1. monoclinic LaPO₄: rev-vdW-DF2 volume 12.8 Å³/atom; vs expt.: volume = 12.74 Å³/atom (diffraction)
2. rock-salt SrTe: r2SCAN+D4 K_0 36 GPa; vs expt.: bulk modulus = 40 GPa (powder, high-pressure X-ray diffraction)
3. sillenite-type Bi₁₂SiO₂₀, r²SCAN-relaxed geometry: r2SCAN with independent particles and HSE06's gap, where absorption reaches 1 per μm (remark: by direct transitions alone, 0.33 eV above the indirect gap) calculated optical bandgap 3.94 eV; vs expt.: optical gap = 3.25 eV (at an unstated temperature, by spectroscopic ellipsometry, on a single crystal)
4. tetragonal BiOBr: HSE06 (remark: without LO-TO splitting) top zone-centre optical mode 499 cm⁻¹
5. L21 Ni₂MnIn: r²SCAN length of lattice vector a 6.037 angstrom; vs expt.: a = 6.067 Å (L2_1 Heusler, cubic, 293 K, X-ray diffraction)
6. Ca₃Fe₂Si₃O₁₂ [Ia3̄d, #230]: r²SCAN (remark: in its own antiferromagnetic order) magnetic moment 0.00 Bohr magnetons per atom
7. Ca₂MgSi₂O₇ [P4̄2₁m, #113]: r2SCAN0 static k value 10.1; vs expt.: static permittivity = 8 (along c, 295 K, capacitance)
8. LaRu4P12 [Im-3]: optB88-vdW magnetic moment 0.00 Bohr magnetons per atom
9. Cs₃As [P6₃cm, #185], using the r2SCAN-rVV10 relaxed structure: LC-ωPBE calculated direct gap E_g^dir 4.78 eV
10. YMnO₃ [P6₃cm, #185]: HSE06 calculated E_gap 2.64 eV; vs expt.: optical gap = 1.28 eV (hexagonal, single crystal, 298 K, absorption edge)
11. KSb₅S₈ [Pc, #7]: optB88-vdW calculated direct gap E_g^dir 1.50 eV; vs expt.: optical gap = 1.82 eV (crystalline)
12. CeNi₂Al₃ [P6/mmm, #191]: AM05 magnetic moment 0.00 Bohr magnetons per atom